Calculated properties

When In3Ga2P5 in I-4m2 (+2.4% uniaxial strain along [100]) is calculated with PBE, the unit cell dimension c is 28.67 Å, the crystallographic density Dx is 4.346 g/cc, the mean nearest-neighbour distance is 2.494 Å, the minimum first-shell distance around P is 2.424 Å, the longest P–neighbour distance in the first coordination sphere is 2.576 Å and the average strain perpendicular to the loading direction is -0.591 %. We ran PBEsol on orthorhombic tridymite (SiO2) in C2221 (+3% uniaxial strain along [010]) (remark: doubtful) and found that its unit cell dimension c is 8.244 Å and its average strain perpendicular to the loading direction is -0.450 %. As measured, SiO2 (C2221) has a = 5.034, b = 8.755, c = 8.212 Å (diffraction, on the paper's own axes). We ran PBE on MoWO6 in P4mm (-3.6% uniaxial strain along [110]) (remark: doubtful) and found that its unit cell dimension c is 4.251 Å and its average strain perpendicular to the loading direction is 1.935 %. When Mo3ReS8 in P-6m2 (+1% uniaxial strain along [11-20]) is calculated with PBE+D3(BJ), the unit cell dimension c is 23.92 Å, the crystallographic density Dx is 5.873 g/cc, the mean nearest-neighbour distance is 2.395 Å, the minimum first-shell distance around S is 2.391 Å, the longest S–neighbour distance in the first coordination sphere is 2.405 Å and the average strain perpendicular to the loading direction is -0.173 %. We ran PBE on Sr2HfSnO6 in I4/m (-3% uniaxial strain along [110]) and found that its unit cell dimension c is 8.370 Å, its crystallographic density Dx is 6.952 g/cc, its mean nearest-neighbour distance is 2.169 Å, its minimum first-shell distance around Sr is 2.613 Å, its longest Sr–neighbour distance in the first coordination sphere is 2.850 Å and its average strain perpendicular to the loading direction is 0.649 %. When Pb2FeNbO6 in P4/mmm (+0.5% biaxial strain in the (100) plane) is calculated with PBE, the unit cell dimension c is 8.244 Å, the crystallographic density Dx is 8.336 g/cc, the mean nearest-neighbour distance is 2.131 Å, the minimum first-shell distance around Pb is 2.683 Å, the longest Pb–neighbour distance in the first coordination sphere is 3.065 Å and the strain component in the direction normal to (100) is -0.339 %. Experiment gives unstrained PbNb0.5Fe0.5O3 (alloy, rhombohedral perovskite, R3m) a density of 8.47 g/cm³ (ceramic, 298 K, X-ray density, X-ray diffraction). When Cu3TeS3Cl in R3m (-2.4% biaxial strain in the (10-10) plane) is calculated with PBE, the unit cell dimension c is 10.09 Å, the crystallographic density Dx is 4.652 g/cc, the mean nearest-neighbour distance is 2.312 Å, the longest Cl–neighbour distance in the first coordination sphere is 2.477 Å and the strain component in the direction normal to (10-10) is 2.179 %. As measured, unstrained Cu3TeS3Cl (R3m) has a = 7.35, c = 10.387 Å (diffraction). When NbMoRu2 in P4/mmm (+0.75% biaxial strain in the (100) plane) is calculated with PBEsol, the unit cell dimension c is 7.434 Å, the crystallographic density Dx is 10.79 g/cc, the mean nearest-neighbour distance is 2.707 Å, the minimum first-shell distance around Ru is 2.675 Å, the longest Ru–neighbour distance in the first coordination sphere is 2.864 Å and the strain component in the direction normal to (100) is -0.655 %. When IrCoAl2 in P4/mmm (+0.8% uniaxial strain along [100]) is calculated with PBEsol, the unit cell dimension c is 5.778 Å, the crystallographic density Dx is 10.21 g/cc, the mean nearest-neighbour distance is 2.502 Å, the minimum first-shell distance around Al is 2.476 Å, the longest Al–neighbour distance in the first coordination sphere is 3.066 Å and the average strain perpendicular to the loading direction is -0.223 %. We ran PBE on Fe2PtNi9 in P4/mmm (+1% uniaxial strain along [100]) and found that its unit cell dimension c is 10.68 Å, its crystallographic density Dx is 10.04 g/cc, its mean nearest-neighbour distance is 2.491 Å, its minimum first-shell distance around Pt is 2.543 Å, its longest Pt–neighbour distance in the first coordination sphere is 2.606 Å and its average strain perpendicular to the loading direction is -0.361 %. When Cs6OBr4 in R-3c (-0.75% biaxial strain in the (10-10) plane) is calculated with PBEsol, the unit cell dimension c is 17.09 Å, the crystallographic density Dx is 4.150 g/cc, the mean nearest-neighbour distance is 3.118 Å, the minimum first-shell distance around Cs is 2.842 Å, the longest Cs–neighbour distance in the first coordination sphere is 2.853 Å and the strain component in the direction normal to (10-10) is 0.581 %. We ran PBEsol on W7Nb in P-4m2 (-0.8% uniaxial strain along [100]) and found that its unit cell dimension c is 5.047 Å, its crystallographic density Dx is 17.86 g/cc, its mean nearest-neighbour distance is 2.590 Å, its minimum first-shell distance around W is 2.506 Å, its longest W–neighbour distance in the first coordination sphere is 3.107 Å and its average strain perpendicular to the loading direction is 0.173 %. When Cu3NbSe3S in R3m (+1% biaxial strain in the (11-20) plane) is calculated with r2SCAN, the unit cell dimension c is 9.980 Å, the crystallographic density Dx is 5.106 g/cc, the mean nearest-neighbour distance is 2.367 Å, the minimum first-shell distance around Cu is 2.322 Å, the longest Cu–neighbour distance in the first coordination sphere is 2.487 Å and the strain component in the direction normal to (11-20) is -0.615 %. When rutile VO2 in P42/mnm (+1% uniaxial strain along [100]) is calculated with PBEsol, the unit cell dimension c is 2.801 Å, the crystallographic density Dx is 4.760 g/cc, the mean nearest-neighbour distance is 1.905 Å, the minimum first-shell distance around V is 1.905 Å, the longest V–neighbour distance in the first coordination sphere is 1.922 Å and the average strain perpendicular to the loading direction is -0.402 %. In experiments on unstrained VO2 (VO2 (R), rutile, P42/mnm), a = 4.53, c = 2.869 Å (polycrystal). In experiments on unstrained VO2 (tetragonal, P42/mnm), the density is 4.65 g/cm³ (theoretical density). We ran PBE on GaScAl2O6 in R3 (+1.6% biaxial strain in the (11-20) plane) and found that its unit cell dimension c is 13.72 Å, its crystallographic density Dx is 4.365 g/cc, its mean nearest-neighbour distance is 1.932 Å, its minimum first-shell distance around O is 1.891 Å, its longest O–neighbour distance in the first coordination sphere is 2.225 Å and its strain component in the direction normal to (11-20) is -1.200 %. When Sr2PtTeO6 in I4/m (+0.75% biaxial strain in the (100) plane) is calculated with PBE, the unit cell dimension c is 8.433 Å, the crystallographic density Dx is 7.055 g/cc, the mean nearest-neighbour distance is 2.191 Å, the minimum first-shell distance around Pt is 2.067 Å, the longest Pt–neighbour distance in the first coordination sphere is 2.105 Å and the strain component in the direction normal to (100) is -0.812 %. When TiMo5 in P4/mmm (-2% uniaxial strain along [100]) is calculated with PBE, the unit cell dimension c is 9.578 Å, the crystallographic density Dx is 9.318 g/cc, the mean nearest-neighbour distance is 2.718 Å, the minimum first-shell distance around Mo is 2.704 Å, the longest Mo–neighbour distance in the first coordination sphere is 2.753 Å and the average strain perpendicular to the loading direction is 0.547 %. When Al3Ni2 in R-3m (+2% biaxial strain in the (11-20) plane) is calculated with PBEsol, the unit cell dimension c is 31.32 Å, the crystallographic density Dx is 4.828 g/cc, the mean nearest-neighbour distance is 2.480 Å, the minimum first-shell distance around Al is 2.426 Å, the longest Al–neighbour distance in the first coordination sphere is 2.924 Å and the strain component in the direction normal to (11-20) is -1.731 %. In the lab, unstrained Al3Ni2 (hexagonal, P-3m1) shows a density of 4.76 g/cm³. When 21R-SiC in R3m (+1.6% biaxial strain in the (10-10) plane) is calculated with PBEsol, the unit cell dimension c is 53.74 Å, the crystallographic density Dx is 3.132 g/cc, the mean nearest-neighbour distance is 1.892 Å, the minimum first-shell distance around C is 1.891 Å, the longest C–neighbour distance in the first coordination sphere is 1.920 Å and the strain component in the direction normal to (10-10) is -0.531 %. As measured, unstrained SiC (21R (ccchcch stacking), R3m) has a = 3.073, c = 52.78 Å (hexagonal axes). As measured, unstrained SiC (α (hexagonal), P63mc) has a density of 3.21 g/cm³. We ran PBE on NiPb3P4 in I-42m (+2% biaxial strain in the (100) plane) and found that its unit cell dimension c is 12.15 Å, its crystallographic density Dx is 6.291 g/cc, its mean nearest-neighbour distance is 2.398 Å, its minimum first-shell distance around Pb is 2.727 Å, its longest Pb–neighbour distance in the first coordination sphere is 2.756 Å and its strain component in the direction normal to (100) is -2.423 %. When Fe2Co3Ga in P4/mmm (+1.5% biaxial strain in the (100) plane) is calculated with PBEsol, the unit cell dimension c is 8.503 Å, the crystallographic density Dx is 8.785 g/cc, the mean nearest-neighbour distance is 2.433 Å, the minimum first-shell distance around Ga is 2.488 Å, the longest Ga–neighbour distance in the first coordination sphere is 2.488 Å and the strain component in the direction normal to (100) is -1.746 %. We ran PBE on Sr2HfRuO6 in I4/m (-2% biaxial strain in the (100) plane) and found that its unit cell dimension c is 7.969 Å, its crystallographic density Dx is 7.124 g/cc, its mean nearest-neighbour distance is 2.112 Å, its minimum first-shell distance around Sr is 2.617 Å, its longest Sr–neighbour distance in the first coordination sphere is 3.052 Å and its strain component in the direction normal to (100) is 1.720 %. When Ta3V3GaGe in R3 (-0.75% biaxial strain in the (10-10) plane) is calculated with PBEsol, the unit cell dimension c is 8.390 Å, the crystallographic density Dx is 11.62 g/cc, the mean nearest-neighbour distance is 2.523 Å, the minimum first-shell distance around V is 2.444 Å, the longest V–neighbour distance in the first coordination sphere is 3.219 Å and the strain component in the direction normal to (10-10) is 0.994 %. When wurtzite AlN in P6_3mc (-0.5% biaxial strain in the (10-10) plane) is calculated with PBE, the unit cell dimension c is 4.991 Å, the crystallographic density Dx is 3.224 g/cc, the mean nearest-neighbour distance is 1.897 Å, the minimum first-shell distance around Al is 1.897 Å, the longest Al–neighbour distance in the first coordination sphere is 1.908 Å and the strain component in the direction normal to (10-10) is 0.303 %. Measurements on unstrained AlN (point group 6mm, P63mc) find a density of 3.26 g/cm³. Measurements on unstrained AlN (wurtzite, P63mc) find a = 3.111, c = 4.979 Å. We ran PBE on Pb2ZrTiO6 in I4mm (+1% uniaxial strain along [100]) and found that its unit cell dimension c is 8.534 Å, its crystallographic density Dx is 7.709 g/cc, its mean nearest-neighbour distance is 2.057 Å, its minimum first-shell distance around Ti is 1.805 Å, its longest Ti–neighbour distance in the first coordination sphere is 1.993 Å and its average strain perpendicular to the loading direction is -0.643 %. We ran PBE on LaZnPO in P4/nmm (+0.5% biaxial strain in the (100) plane) and found that its unit cell dimension c is 8.996 Å, its crystallographic density Dx is 5.653 g/cc, its mean nearest-neighbour distance is 2.434 Å, its minimum first-shell distance around O is 2.373 Å, its longest O–neighbour distance in the first coordination sphere is 2.381 Å and its strain component in the direction normal to (100) is -0.234 %. Measurements on unstrained LaZnPO (P4/nmm) find a = 4.04, c = 8.91 Å. When NiAs-type MnSb in P6_3/mmc (spins alternating (0001) planes) is calculated with PBE (remark: doubtful), the unit cell dimension c is 5.662 Å. Experimentally, MnSb (P63/mmc) has a = 4.13, c = 5.78 Å. When Sn2AsBr in Pmn2_1 is calculated with rev-vdW-DF2 (remark: doubtful), the unit cell dimension c is 4.869 Å. We ran PBEsol on CdZnSSe in P3m1 (remark: doubtful) and found that its unit cell dimension c is 13.37 Å. When Al2Ge2O5 in P-3m1 is calculated with rev-vdW-DF2 (remark: doubtful), the unit cell dimension c is 13.00 Å. When LaScBiAlO6 in R3 (-3.6% uniaxial strain along [1-100]) is calculated with PBE, the unit cell dimension c is 14.02 Å, the crystallographic density Dx is 6.487 g/cc, the mean nearest-neighbour distance is 2.028 Å, the minimum first-shell distance around Sc is 2.062 Å, the longest Sc–neighbour distance in the first coordination sphere is 2.242 Å and the average strain perpendicular to the loading direction is 1.149 %. We ran PBEsol on InAlAsSb in P3m1 (-0.75% biaxial strain in the (10-10) plane) and found that its unit cell dimension c is 7.030 Å, its crystallographic density Dx is 4.962 g/cc, its mean nearest-neighbour distance is 2.549 Å, its minimum first-shell distance around Sb is 2.645 Å, its longest Sb–neighbour distance in the first coordination sphere is 2.805 Å and its strain component in the direction normal to (10-10) is 0.563 %.